Co₄GePt (No. 187) by MACE-MPA-0 (machine-learned potential) → lowest Γ-point phonon frequency excluding acoustic modes (imaginary reported as negative) -40.28 cm^-1
fluorite PbF₂, at a pressure of 2.5 GPa by GGA-PBEsol (remark: doubtful) → hole effective mass (harmonic mean over directions) 4.450 m_0
V₂WMoS₈ (No. 187), +2% strain along the [11̄00] axis, no transverse cell relaxation by PBE+D3(BJ) → average DOS within approximately ±0.4 eV of the Fermi level 0.287 states/eV per atom, degree of spin polarisation around EF -22.19 %, largest on-site spin moment 0.638 Bohr magnetons, E(ε) − E(0) 4.356 meV per atom, σ_uniaxial (tensile > 0) 4.045 GPa
KLaTi₂O₆ (No. 38) by GGA-PBE → average volume per atom 12.3 Å^3/atom
BaCuVF₆ (No. 163) by PBE+U → largest on-site spin moment 1.980 Bohr magnetons
Sr₂FeO₃Cl (No. 129), non-spin-polarized by GGA-PBEsol → average volume per atom 14.7 Å^3/atom; vs expt.: Sr2FeO3Cl (P4/nmm): volume 15.72 Å³/atom (diffraction)
SrPSe₃ (No. 14) by GGA-PBE → calculated lowest direct bandgap 2.126 eV
Zr₆FeTeS (No. 174) by LAK → average DOS within approximately ±0.2 eV of the Fermi level 0.718 states/eV per atom
Hf₃Si₃N₈ (No. 166) by GGA-PBE → hole effective mass (harmonic mean over directions) 0.674 m_0
rutile TiO₂ by rSCAN (remark: doubtful: it includes the strain energy of another functional's geometry) → ΔE relative to Pbca 6.62 meV per atom
PbSi₃C₂Ge₂ (No. 156) by DFT-LDA → average DOS within approximately ±0.2 eV of the Fermi level 0.165 states/eV per atom
SnSe₂, sheet, in-plane εxx = εyy = +1.2% by DFT-LDA → VBM depth below vacuum 6.24 eV
Nb₃V₃Fe₂ (No. 160), in the Nb₃V₃Ru₂ lattice by revPBE → average DOS within approximately ±0.2 eV of the Fermi level 0.896 states/eV per atom
In₂Ga₂SeTe₃ (No. 25) by r²SCAN → d_max from Ga to its first coordination shell 3.047 Å
WVO₄ (No. 65) by vdW-DF2 → N(EF) 0.430 states/eV per atom, degree of spin polarisation around EF 76.59 %, largest on-site spin moment 1.812 Bohr magnetons
Mn2SSe (P-6m2), at 4 GPa by HSE → largest on-site spin moment 3.761 Bohr magnetons
Nb₂O₄Se (No. 12), at a pressure of 6 GPa by GGA-PBEsol → average DOS within approximately ±0.2 eV of the Fermi level 0.342 states/eV per atom
TaSi5C6 (P3m1), -0.8% biaxial strain in the (11-20) plane by LAK → average DOS within approximately ±0.4 eV of the Fermi level 0.140 states/eV per atom
BaSrHf2O6 (P4/mmm), +1.5% shear strain between [110] and [001] by r²SCAN (remark: doubtful: the result may have an error that comes from the set-up or the analysis) → me* 0.50 m_0
Mo₂CSi (No. 166) by PET-MAD-S 1.6 (machine-learned potential) → Hill-averaged shear modulus GH 71.71 GPa, Young's modulus E in the Hill approximation 192.8 GPa, elastic constant C11 252.1 GPa, elastic constant C12 131.6 GPa, elastic constant C13 247.4 GPa, elastic constant C33 442.0 GPa
21R-SiC, -3% strain along the [11̄00] axis, no transverse cell relaxation by GGA-PBEsol → E(ε) − E(0) 14.98 meV per atom, σ_uniaxial (tensile > 0) -15.65 GPa
YMn₃Ta₃Ge₆ (No. 183) by PET-OMat-S (machine-learned potential) → average volume per atom 16.8 Å^3/atom
CuAu-ordered AlGaAs2 (P-4m2) by DFT-LDA (remark: without LO-TO splitting) → highest optical phonon frequency at Γ 374 cm^-1
Mg₅ZnO₆ (No. 65), (001) plane strained biaxially by -1% by GGA-PBEsol → static k value 11.4